First-principles data

When WMoSe4 (P-6m2) (+2% biaxial strain in the (0001) plane) is calculated with HSE06@PBE, the calculated band gap is 1.14 eV. When Mo0.5W0.5Se2 (monolayer, P63/mmc) is measured, the optical gap is 1.65 eV (monolayer, 12 K, photoluminescence).
We ran revPBE on ordered W₀.₅Mo₀.₅N (P3m1) ((101̄0) biaxial strain, ε = -2%) and found that its volume is 11.9 Å³/atom.
When AgRbS (P4/nmm) is calculated with DFT-PBEsol (remark: without LO-TO splitting), the highest zone-center phonon is 221 cm-1.
We ran DFT-r2SCAN on perovskite InLaO₃ (remark: doubtful: it includes the strain energy of another functional's geometry) and found that its formation energy is -2.84 eV/atom.
When a free-standing 2D crystal of ordered GeAs₀.₅P₀.₅ (biaxially strained in plane by +4.5%) is calculated with DFT (LDA) (remark: doubtful), the ionization potential is 5.52 eV.
When CsBrF (I4/mmm) is calculated with DFT-PBEsol, the calculated band gap is 2.59 eV.
When AuPdZn₂ (Fm3̄m) is calculated with DFT-r2SCAN, the density of states within about 0.2 eV of the Fermi level is 0.305 states/eV per atom and the mean Fermi velocity is 11.72 10⁵ m/s.
We ran WC on AlB2-type B₂Zr and found that its density of states within about 0.2 eV of the Fermi level is 0.103 states/eV per atom.
When MoS₄V (P6̄m2) ((0001) biaxial strain, ε = +2%) is calculated with PBE+D3(BJ), the volume is 17.4 Å³/atom.
When ZnSn3O4 (P4mm) is calculated with DFT-r2SCAN, the calculated smallest direct gap is 1.967 eV.
We ran rigid-ion Morse (force field) on Ba₂O₆SnZr (P4/mmm) (-1% uniaxial strain parallel to [110]) and found that its volume is 14.3 Å³/atom.
We ran DFT (LDA) on D022 Al₃Ti and found that its density of states within about 0.2 eV of the Fermi level is 0.431 states/eV per atom and its mean Fermi velocity is 4.594 10⁵ m/s.
We ran DFT-PBEsol on alpha-AlF3 (R-3c) (+2.25% shear strain between [1-100] and [11-20]) and found that its energy relative to the unstrained cell is 1.323 meV/atom and its shear stress is 1.690 GPa.
We ran PET-OMat-S (machine-learned potential) on Ag5CuSn6 (P-3m1) and found that its lowest optical phonon at the zone centre (negative if imaginary) is 30.47 cm⁻¹.
We ran DFT (LDA) on HfO₈Ti₂V (Cmmm) ((010) biaxial strain, ε = +1.6%) (remark: doubtful) and found that its energy relative to the unstrained cell is 10.08 meV/atom.
We ran DFT-r2SCAN on In3P2As (Pmm2) and found that its hole mass (harmonic mean over directions) is 0.130 m_e.
When AlBi₂FeO₆ (R3̄) is calculated with DFT-PBE, the largest spin moment on one atom is 3.978 μB.
We ran DFT-PBE on ordered GaP₀.₅Sb₀.₅ (P3m1) and found that its density is 4.801 g/cm³, its mean distance to the nearest neighbour is 2.470 Å, its lattice constant a is 4.131 Å, its lattice constant c is 6.836 Å and its mean distance from the Ga site to its 4 nearest neighbours is 2.545 Å.
We ran CHGNet 0.3.0 (machine-learned potential) on NiPtSi₂ (P2₁) and found that its volume is 14.0 Å³/atom.
When 3C-Ag (-3% uniaxial strain parallel to [110]) is calculated with SCC-DFTB (tight binding), the calculated band gap is 0.00 eV. Measurements on unstrained Ag (Fm-3m) find a band gap of 0 eV (a metal, no gap).
We ran DFT-HSE06 on ordered Hf₀.₂₅Zr₀.₂₅Ti₀.₅O₂ (Cmm2) and found that its calculated smallest direct gap is 4.020 eV.
We ran DFT-PBEsol on ordered SnS₁.₇₅Se₀.₂₅ (P3m1) (+3% uniaxial strain parallel to [0001]) and found that its calculated band gap is 0.48 eV.
We ran PET-MAD-S 1.6 (machine-learned potential) on ScY (P6̄m2) ((0001) biaxial strain, ε = -1.2%) and found that its volume is 28.8 Å³/atom.
When AlMoRu₂ (Fm3̄m) is calculated with SevenNet-l3i5 (machine-learned potential), the formation energy is -0.51 eV/atom.
We ran SevenNet-l3i5 (machine-learned potential) on CrO₂Pt (C2/m) (remark: doubtful) and found that its elastic Debye temperature is 329.3 K.
When Sr3Sb4 (Fdd2) is calculated with MACE-MPA-0 (machine-learned potential), the bulk modulus is 29 GPa.
We ran mBJ on ordered Sn₀.₅Ge₀.₅S₂ (P3̄m1) (applied [112̄0]–[0001] shear of +1.12%) and found that its calculated band gap is 1.39 eV.
When K5PS4Cl2 (Amm2) is calculated with DFT-PBE, the volume is 32.1 Å³/atom.
We ran DFT-PBE on CrMoN2 (P63/mmc) (+1.2% biaxial strain in the (0001) plane) and found that its calculated band gap is 0.00 eV.
We ran MACE-MPA-0 (machine-learned potential) on Co₃Fe₂Pt₃ (R3m) and found that its bulk modulus is 192 GPa.
When ordered AlP₀.₅Sb₀.₅ (R3m) ((112̄0) biaxial strain, ε = -0.8%) is calculated with DFT-PBEsol (remark: without LO-TO splitting), the highest zone-center phonon is 421 cm-1.
When ClNSr₂ (R3̄m) ((0001) biaxial strain, ε = -1.5%) is calculated with HSE06@PBE, the calculated band gap is 3.02 eV.